{"formula": "titanium niobium vanadium nitride (Ti₂Nb₃VN₆)", "sg": "Cm, #8", "case": "biaxially strained by -1% in the (001) plane", "xc": "DFT (PBE)", "calculated electronic band gap [eV]": 0.0}
{"formula": "alpha-quartz silicon dioxide", "sg": "P3₂21, #154", "xc": "PBE0@PBE", "calculated electronic band gap [eV]": 8.4, "expt.": "band gap 8.9 eV (α-quartz)"}
{"formula": "B-beta cesium tin triiodide", "xc": "PBE0@PBE", "calculated electronic band gap [eV]": 1.7}
{"formula": "barium strontium titanium oxide (BaSr₂Ti₃O₉)", "sg": "P3̄m1, #164", "case": "biaxially strained by +2.25% in the (0001) plane", "xc": "DFT (PBEsol)", "calculated electronic band gap [eV]": 1.6}
{"formula": "NaAgO", "sg": "I4/mmm", "case": "-1% uniaxial strain along [001]", "xc": "optB88-vdW", "calculated electronic band gap [eV]": 1.2}
{"formula": "vacancy-ordered double perovskite cesium hexachlorotellurate", "sg": "Fm3̄m, #225", "xc": "RPBE+D3(BJ)", "calculated electronic band gap [eV]": 2.8, "expt.": "optical gap 3.15 eV (powder, 300 K, UV-vis absorption)"}
{"formula": "Sc₈P₃I₃", "sg": "C2/m, #12", "case": "uniaxial strain ε = -1% along [001]", "xc": "vdW-DF2", "calculated electronic band gap [eV]": 0.0}
{"formula": "Al₃AsSb₂", "sg": "P3m1, #156", "case": "biaxially strained by +1.5% in the (112̄0) plane", "xc": "PBE0", "calculated electronic band gap [eV]": 1.5}
{"formula": "indium monosulfide", "case": "ultrathin sheet, +1% in-plane biaxial strain", "xc": "rSCAN", "calculated electronic band gap [eV]": 2.3}
{"formula": "MgZnSn4O10", "sg": "Amm2", "xc": "HSE06@PBE", "calculated electronic band gap [eV]": 3.1}
{"formula": "tantalum niobium oxide (TaNbO₅)", "sg": "Pmm2, #25", "case": "biaxially strained by -2% in the (100) plane", "xc": "DFT (PBE)", "calculated electronic band gap [eV]": 1.9}
{"formula": "Cu2MnHfS4", "sg": "I-42m", "xc": "DFT (PBE)", "remark": "not the ground state", "calculated electronic band gap [eV]": 1.1}
{"formula": "Ta₂WCN₂", "sg": "Pm, #6", "case": "uniaxial strain ε = +2.4% along [001]", "xc": "r2SCAN meta-GGA", "calculated electronic band gap [eV]": 0.0}
{"formula": "Cu₂Bi intermetallic", "sg": "P6₃/mmc, #194", "case": "under 6 GPa", "xc": "DFT-LDA", "calculated electronic band gap [eV]": 0.0}
{"formula": "HZO", "sg": "P4̄m2, #115", "xc": "GW (G0W0@PBE)", "calculated electronic band gap [eV]": 5.9}
{"formula": "CrTaN2", "sg": "R-3m", "xc": "revPBE", "calculated electronic band gap [eV]": 0.0}
{"formula": "scandium indium aluminum nitride (Sc₂In₃AlN₆)", "sg": "Amm2, #38", "case": "uniaxial strain ε = +3% along [010]", "xc": "revTPSS", "calculated electronic band gap [eV]": 1.2}
{"formula": "GeSi₂O₆", "sg": "C2, #5", "case": "uniaxial strain ε = -1.5% along [001]", "xc": "DFT (PBEsol)", "calculated electronic band gap [eV]": 4.5}
{"formula": "yttrium scandium aluminum nitride (YScAlN₃)", "sg": "Imm2, #44", "case": "(010) plane strained biaxially by -3%, remaining dimensions unchanged", "xc": "PBE+SOC", "calculated electronic band gap [eV]": 0.4}
{"formula": "cadmium mercury telluride (CdHgTe₂)", "sg": "Pmn2₁, #31", "xc": "PBE+D3", "calculated electronic band gap [eV]": 0.0}
{"formula": "strontium lead titanium oxide (SrPbTi₂O₆)", "sg": "Amm2, #38", "xc": "HSE06 hybrid DFT", "calculated electronic band gap [eV]": 3.6, "expt.": "Pb0.5Sr0.5TiO3 (alloy): optical gap 3.55 eV (film)"}
{"formula": "CoNi₃CuAl₅ intermetallic", "sg": "P4mm, #99", "xc": "r2SCAN meta-GGA", "calculated electronic band gap [eV]": 0.0}
{"formula": "In3GaP3Sb", "sg": "Pm", "case": "+1% uniaxial strain along [010]", "xc": "DFT-LDA", "calculated electronic band gap [eV]": 0.0}
{"formula": "CuF2", "case": "sheet", "xc": "r2SCAN meta-GGA", "calculated electronic band gap [eV]": 1.6}
{"formula": "α-germanium monotelluride", "sg": "R3m, #160", "case": "biaxially strained by +1.6% in the (112̄0) plane", "xc": "revPBE+SOC", "calculated electronic band gap [eV]": 0.2, "expt.": "unstrained GeTe (R3m): optical gap 0.8 eV (crystalline, approximate absorption edge, probably Burstein-shifted above the true gap)"}
{"formula": "Ag₅CuSn₂ intermetallic", "sg": "Pmm2, #25", "case": "biaxially strained by +3% in the (001) plane", "xc": "DFT (PBEsol)", "calculated electronic band gap [eV]": 0.0}
{"formula": "InGaSe2", "sg": "P-3m1", "case": "+2.4% biaxial strain in the (0001) plane, other dimensions held", "xc": "HSEsol", "calculated electronic band gap [eV]": 0.7}
{"formula": "barium mercury tin sulfide (Ba₄HgSnS₆)", "sg": "P3̄m1, #164", "xc": "HSE06@PBE", "calculated electronic band gap [eV]": 1.5}
{"formula": "ScHfCo₄ intermetallic", "sg": "F4̄3m, #216", "xc": "DFT (PBEsol)", "calculated electronic band gap [eV]": 0.0}
{"formula": "indium gallium arsenide (In₂GaAs₃)", "sg": "P6₃mc, #186", "case": "biaxially strained by -1% in the (0001) plane", "xc": "PBEsol+D3(BJ)", "calculated electronic band gap [eV]": 0.0}
{"formula": "HfTi3N2", "sg": "Amm2", "case": "+1% uniaxial strain along [010], other dimensions held", "xc": "RPBE", "calculated electronic band gap [eV]": 0.0}
{"formula": "zirconium germanate", "sg": "Cmmm, #65", "xc": "GW (G0W0@PBEsol)", "calculated electronic band gap [eV]": 2.9}